{"formula": "yttrium nickel silicide YNiSi3", "sg": "Cmmm", "xc": "RPBE", "unit-cell edge length a [Å]": 3.965, "b lattice parameter [Å]": 21.172, "lattice constant c [Å]": 3.992, "lab value": "a = 3.93, b = 21.021, c = 3.96 Å (single crystal, single-crystal X-ray diffraction, on the paper's own axes)"}
{"formula": "boron carbide", "sg": "Cm", "xc": "optB86b-vdW", "remark": "in the model cell's axes, which needn't be the real crystal's", "elastic constant C11 [GPa]": 494, "elastic constant C12 [GPa]": 100, "elastic constant C13 [GPa]": 93.9, "elastic constant C33 [GPa]": 547, "elastic constant C44 [GPa]": 201, "elastic constant C66 [GPa]": 183}
{"formula": "zinc-blende ZnS", "sg": "F-43m", "xc": "r2SCAN+rVV10", "unit-cell edge length a [Å]": 5.369, "lab value": "a = 5.42 Å (zinc blende, 300 K)"}
{"formula": "zinc-blende indium(III) antimonide", "sg": "F-43m", "case": "r2SCAN+rVV10 optimized structure", "xc": "CAM-B3LYP", "theoretical energy gap [eV]": 2.3, "lab value": "band gap 0.17 eV (ZnS type, 298 K)"}
{"formula": "cesium antimony bromide", "sg": "P-3m1", "case": "r2SCAN+rVV10 optimized structure", "xc": "r2SCANh", "theoretical energy gap [eV]": 2.5, "lab value": "optical gap 2.31 eV (layered vacancy-ordered perovskite, powder, UV-vis reflectance)"}
{"formula": "tetragonal zircon BVO", "sg": "I4_1/amd", "xc": "HSEsol", "bulk modulus K [GPa]": 133, "lab value": "BiVO4 (C2/c): bulk modulus 150 GPa"}
{"formula": "sodium cobalt oxide Na7Co2O6", "sg": "C2/c", "xc": "r2SCAN", "unit-cell edge length a [Å]": 14.561, "b lattice parameter [Å]": 5.709, "lattice constant c [Å]": 10.491, "∠(a, c) [deg]": 105.27}
{"formula": "rock-salt indium monotelluride", "xc": "r2SCAN+D3", "E_f [eV per atom]": -0.4, "lab value": "InTe (I4/mcm): formation enthalpy -71.2 kJ/mol (298.15 K, direct synthesis in a calorimetric bomb)"}
{"formula": "Mg10Si3O18H4", "sg": "Pnn2", "xc": "HSE06", "volume [A^3/atom]": 9, "lab value": "volume 8.94 Å³/atom (diffraction)"}
{"formula": "Pd-Mn-Sn compound Pd2MnSn", "sg": "Fm-3m", "xc": "r2SCANh", "E_f [eV per atom]": -0.6}
{"formula": "potassium copper niobium sulfide K2CuNbS4", "sg": "Fddd", "xc": "revTPSS", "E_f [eV per atom]": -1.0}
{"formula": "zinc chromite", "sg": "Fd-3m", "xc": "AM05", "remark": "without LO-TO splitting", "maximum zone-center phonon frequency (no LO-TO splitting) [1/cm]": 662, "lab value": "highest zone-centre phonon 692 cm⁻¹ (cubic spinel, single crystal, Raman scattering)"}
{"formula": "pyrite-type manganese ditelluride", "xc": "SCAN", "Mn spin magnetic moment ms [μ_B]": 4.34, "lab value": "ordered moment 5 μB (cubic, for Mn, 4.2 K)"}
{"formula": "ceria (cerium dioxide)", "xc": "HSE06+D3", "remark": "without LO-TO splitting", "maximum zone-center phonon frequency (no LO-TO splitting) [1/cm]": 466, "lab value": "highest zone-centre phonon 465 cm⁻¹ (fluorite)"}
{"formula": "chromium tetraphosphide", "sg": "C2/c", "xc": "BEEF-vdW", "E_f [eV per atom]": -0.3}
{"formula": "bismuth telluride iodide", "sg": "P3m1", "xc": "r2SCAN+D4", "remark": "the highest of several in any direction", "longitudinal-optical (LO) phonon frequency at the Brillouin zone center [1/cm]": 155}